{"formula": "trigonal NbWSe₂Te₂", "sg": "P3m1", "xc": "PBE+D3(BJ)", "length of lattice vector a [angstrom]": 3.450, "c lattice constant [angstrom]": 13.07, "density ρ [g/cm3]": 8.506, "mean nearest-neighbour distance [angstrom]": 2.627, "d_min(Nb–first shell) [angstrom]": 2.577, "longest Nb–neighbour distance in the first coordination sphere [angstrom]": 2.774}
{"formula": "rhombohedral RhPd", "sg": "R3̄m", "xc": "DFT (PBEsol)", "length of lattice vector a [angstrom]": 2.712, "c lattice constant [angstrom]": 26.48, "density ρ [g/cm3]": 12.36, "mean nearest-neighbour distance [angstrom]": 2.667, "d_min(Pd–first shell) [angstrom]": 2.712, "longest Pd–neighbour distance in the first coordination sphere [angstrom]": 2.764}
{"formula": "orthorhombic SrY₂CoO₅", "sg": "Immm", "case": "FM", "xc": "DFT (PBEsol)", "length of lattice vector a [angstrom]": 3.624, "lattice parameter b [angstrom]": 5.627, "c lattice constant [angstrom]": 11.29, "density ρ [g/cm3]": 5.831, "mean nearest-neighbour distance [angstrom]": 2.168}
{"formula": "ScGaN2", "sg": "P-4m2", "xc": "DFT (PBE)", "length of lattice vector a [angstrom]": 3.348, "c lattice constant [angstrom]": 4.722, "density ρ [g/cm3]": 4.476, "mean nearest-neighbour distance [angstrom]": 2.029}
{"formula": "rhombohedral CuCrS₂", "sg": "R3m", "case": "(0001) plane strained biaxially by +1%", "xc": "r2SCAN meta-GGA", "length of lattice vector a [angstrom]": 3.547, "c lattice constant [angstrom]": 18.23, "density ρ [g/cm3]": 4.506, "mean nearest-neighbour distance [angstrom]": 2.286, "d_min(S–first shell) [angstrom]": 2.189, "longest S–neighbour distance in the first coordination sphere [angstrom]": 2.510, "experimental value": "unstrained CuCrS2 (R3m): a = 3.48, c = 18.697 Å (synchrotron powder diffraction)"}
{"formula": "cubic perovskite CsTlCl₃", "sg": "Fm3̄m", "case": "uniaxial strain ε = -3% along [111]", "xc": "DFT-LDA", "length of lattice vector a [angstrom]": 10.80, "density ρ [g/cm3]": 4.680, "mean nearest-neighbour distance [angstrom]": 2.827, "d_min(Cs–first shell) [angstrom]": 3.708, "longest Cs–neighbour distance in the first coordination sphere [angstrom]": 3.877, "average transverse strain [%]": 1.357}
{"formula": "orthorhombic In₄N₃As", "sg": "Amm2", "case": "(010) plane strained biaxially by -2%", "xc": "DFT (PBE)", "length of lattice vector a [angstrom]": 3.635, "lattice parameter b [angstrom]": 7.757, "c lattice constant [angstrom]": 10.58, "density ρ [g/cm3]": 6.413, "mean nearest-neighbour distance [angstrom]": 2.246, "d_min(As–first shell) [angstrom]": 2.525}
{"formula": "Pb2GeSiO8", "sg": "Cmm2", "xc": "DFT (PBEsol)", "length of lattice vector a [angstrom]": 6.527, "lattice parameter b [angstrom]": 6.553, "c lattice constant [angstrom]": 6.238, "density ρ [g/cm3]": 8.005, "mean nearest-neighbour distance [angstrom]": 1.892}
{"formula": "rhombohedral InAlO₃", "sg": "R32", "xc": "DFT (PBE)", "length of lattice vector a [angstrom]": 5.238, "c lattice constant [angstrom]": 13.76, "density ρ [g/cm3]": 5.784, "mean nearest-neighbour distance [angstrom]": 1.991}
{"formula": "hexagonal InGaTe₃", "sg": "P6₃/mmc", "xc": "DFT (PBEsol)", "length of lattice vector a [angstrom]": 4.535, "c lattice constant [angstrom]": 17.67, "density ρ [g/cm3]": 5.987, "mean nearest-neighbour distance [angstrom]": 2.805}
{"formula": "orthorhombic Nb₃Cr₂Ga₁₁Al₂", "sg": "Cmmm", "xc": "DFT (PBE)", "length of lattice vector a [angstrom]": 3.802, "lattice parameter b [angstrom]": 39.16, "c lattice constant [angstrom]": 3.787}
{"formula": "orthorhombic ZrO₂", "sg": "Pca2₁", "case": "uniaxial strain ε = +0.8% along [001]", "xc": "DFT (PBE)", "length of lattice vector a [angstrom]": 5.317, "lattice parameter b [angstrom]": 5.090, "c lattice constant [angstrom]": 5.171, "density ρ [g/cm3]": 5.848, "mean nearest-neighbour distance [angstrom]": 2.078, "d_min(Zr–first shell) [angstrom]": 2.046, "experimental value": "ZrO2 (Pca21): a = 5.26, b = 5.068, c = 5.077 Å (diffraction, on the paper's own axes); unstrained ZrO2 (monoclinic, P21/c): density = 5.89 g/cm³ (298 K)"}
{"formula": "orthorhombic La₄FeCoO₈", "sg": "Cmmm", "xc": "PBE+U", "length of lattice vector a [angstrom]": 5.548, "lattice parameter b [angstrom]": 12.60, "c lattice constant [angstrom]": 5.579}
{"formula": "monoclinic Hf₂TaNbC₄", "sg": "C2/m", "case": "(001) plane strained biaxially by +3%", "xc": "r2SCAN meta-GGA", "length of lattice vector a [angstrom]": 11.01, "lattice parameter b [angstrom]": 3.307, "c lattice constant [angstrom]": 5.492, "density ρ [g/cm3]": 11.46, "mean nearest-neighbour distance [angstrom]": 2.251, "d_min(Ta–first shell) [angstrom]": 2.233}
{"formula": "orthorhombic Ta₂O₅", "sg": "Cmmm", "case": "(001) plane strained biaxially by -0.8%", "xc": "DFT-LDA", "length of lattice vector a [angstrom]": 3.791, "lattice parameter b [angstrom]": 12.85, "c lattice constant [angstrom]": 3.852, "density ρ [g/cm3]": 7.823, "mean nearest-neighbour distance [angstrom]": 1.917, "d_min(O–first shell) [angstrom]": 1.881, "experimental value": "unstrained Ta2O5 (phase not stated): density = 8.02 g/cm³"}
{"formula": "rhombohedral Si₅Ge₃Sn₂", "sg": "R3m", "case": "(0001) plane strained biaxially by -0.75%", "xc": "DFT (PBE)", "length of lattice vector a [angstrom]": 4.050, "c lattice constant [angstrom]": 50.55, "density ρ [g/cm3]": 4.133, "mean nearest-neighbour distance [angstrom]": 2.453, "d_min(Sn–first shell) [angstrom]": 2.573, "longest Sn–neighbour distance in the first coordination sphere [angstrom]": 2.622}
{"formula": "monoclinic InLiS", "sg": "C2/m", "case": "pressure: 4 GPa", "xc": "r2SCAN meta-GGA", "length of lattice vector a [angstrom]": 6.384, "lattice parameter b [angstrom]": 8.188, "c lattice constant [angstrom]": 10.21, "density ρ [g/cm3]": 3.833, "mean nearest-neighbour distance [angstrom]": 2.346, "d_avg (S site to first-shell neighbours) [angstrom]": 2.294}
{"formula": "TaNbMoP3", "sg": "R3", "xc": "DFT (PBEsol)", "length of lattice vector a [angstrom]": 5.650, "c lattice constant [angstrom]": 9.795, "density ρ [g/cm3]": 8.511, "mean nearest-neighbour distance [angstrom]": 2.486, "d_min(Ta–first shell) [angstrom]": 2.491, "longest Ta–neighbour distance in the first coordination sphere [angstrom]": 2.501}
{"formula": "Pt2CuAl5", "sg": "Pm", "case": "+1.5% biaxial strain in the (010) plane", "xc": "r2SCAN meta-GGA", "length of lattice vector a [angstrom]": 4.559, "lattice parameter b [angstrom]": 2.935, "c lattice constant [angstrom]": 8.957, "density ρ [g/cm3]": 8.362, "mean nearest-neighbour distance [angstrom]": 2.586, "d_min(Cu–first shell) [angstrom]": 2.623}
{"formula": "trigonal Tl₂LiInCl₆", "sg": "P3̄m1", "case": "uniaxial strain ε = -1% along [0001]", "xc": "DFT (PBE)", "length of lattice vector a [angstrom]": 7.227, "c lattice constant [angstrom]": 6.308, "density ρ [g/cm3]": 4.325, "mean nearest-neighbour distance [angstrom]": 2.707, "d_min(In–first shell) [angstrom]": 2.539, "longest In–neighbour distance in the first coordination sphere [angstrom]": 2.539}
{"formula": "In3AlN4", "sg": "Pm", "case": "-3% biaxial strain in the (001) plane", "xc": "r2SCAN meta-GGA", "length of lattice vector a [angstrom]": 5.390, "lattice parameter b [angstrom]": 3.315, "c lattice constant [angstrom]": 6.128, "density ρ [g/cm3]": 6.483, "mean nearest-neighbour distance [angstrom]": 2.001, "d_min(N–first shell) [angstrom]": 1.856}
{"formula": "orthorhombic Ba₃B₂As₄", "sg": "P2₁2₁2₁", "case": "pressure: 2 GPa", "xc": "DFT (PBEsol)", "length of lattice vector a [angstrom]": 4.627, "lattice parameter b [angstrom]": 13.27, "c lattice constant [angstrom]": 16.59, "density ρ [g/cm3]": 4.781, "mean nearest-neighbour distance [angstrom]": 2.278, "d_min(B–first shell) [angstrom]": 1.856}
{"formula": "tetragonal Si₂C₃", "sg": "I4̄m2", "case": "uniaxial strain ε = +1.2% along [001]", "xc": "r2SCAN meta-GGA", "length of lattice vector a [angstrom]": 2.965, "c lattice constant [angstrom]": 21.57, "density ρ [g/cm3]": 3.231, "mean nearest-neighbour distance [angstrom]": 1.820, "d_min(Si–first shell) [angstrom]": 1.858, "longest Si–neighbour distance in the first coordination sphere [angstrom]": 1.864}
{"formula": "Ir4C", "sg": "Pm-3m", "xc": "DFT (PBE)", "length of lattice vector a [angstrom]": 4.068, "density ρ [g/cm3]": 19.27, "mean nearest-neighbour distance [angstrom]": 2.202}
{"formula": "hexagonal TaNbN₂", "sg": "P6̄m2", "xc": "DFT (PBE)", "length of lattice vector a [angstrom]": 2.956, "c lattice constant [angstrom]": 5.784, "density ρ [g/cm3]": 11.45, "mean nearest-neighbour distance [angstrom]": 2.235, "d_min(N–first shell) [angstrom]": 2.233, "longest N–neighbour distance in the first coordination sphere [angstrom]": 2.241}
{"formula": "hexagonal HoFeCo₃B", "sg": "P6/mmm", "xc": "DFT (PBE)", "length of lattice vector a [angstrom]": 5.031, "c lattice constant [angstrom]": 6.783}
{"formula": "orthorhombic Dy₂Co₃Sn₂Si₃", "sg": "Ibam", "xc": "DFT (PBE)", "length of lattice vector a [angstrom]": 9.868, "lattice parameter b [angstrom]": 12.13, "c lattice constant [angstrom]": 5.651}
{"formula": "HfTi3N4", "sg": "Cmmm", "case": "+3% biaxial strain in the (100) plane", "xc": "r2SCAN meta-GGA", "length of lattice vector a [angstrom]": 5.995, "lattice parameter b [angstrom]": 8.899, "c lattice constant [angstrom]": 3.154, "density ρ [g/cm3]": 7.462, "mean nearest-neighbour distance [angstrom]": 2.171, "d_min(Ti–first shell) [angstrom]": 2.155}
{"formula": "trigonal In₂PAs", "sg": "P3m1", "case": "uniaxial strain ε = -1% along [0001]", "xc": "DFT (PBEsol)", "length of lattice vector a [angstrom]": 4.231, "c lattice constant [angstrom]": 6.868, "density ρ [g/cm3]": 5.233, "mean nearest-neighbour distance [angstrom]": 2.565, "d_min(In–first shell) [angstrom]": 2.544, "longest In–neighbour distance in the first coordination sphere [angstrom]": 2.626}
{"formula": "Al2In2PAs2Sb", "sg": "Pmm2", "xc": "DFT (PBE)", "length of lattice vector a [angstrom]": 4.247, "lattice parameter b [angstrom]": 8.496, "c lattice constant [angstrom]": 6.010, "density ρ [g/cm3]": 4.489, "mean nearest-neighbour distance [angstrom]": 2.534}
{"formula": "B2 CsAu", "case": "pressure: 4 GPa", "xc": "r2SCAN meta-GGA", "length of lattice vector a [angstrom]": 4.032, "density ρ [g/cm3]": 8.359, "mean nearest-neighbour distance [angstrom]": 3.492, "d_min(Au–first shell) [angstrom]": 3.492, "longest Au–neighbour distance in the first coordination sphere [angstrom]": 3.492, "dilatation ΔV/V [%]": -16.47, "experimental value": "CsAu (CsCl type, Pm-3m) at ambient pressure: density = 7.065 g/cm³; CsAu (Pm-3m) at ambient pressure: a = 4.258 Å (293 K, diffraction)"}
{"formula": "orthorhombic Sr₂ZrPbO₆", "sg": "Amm2", "xc": "DFT (PBEsol)", "length of lattice vector a [angstrom]": 8.337, "lattice parameter b [angstrom]": 5.917, "c lattice constant [angstrom]": 5.976, "density ρ [g/cm3]": 6.417, "mean nearest-neighbour distance [angstrom]": 2.161, "shortest Pb–X distance (X any atom) [angstrom]": 2.082}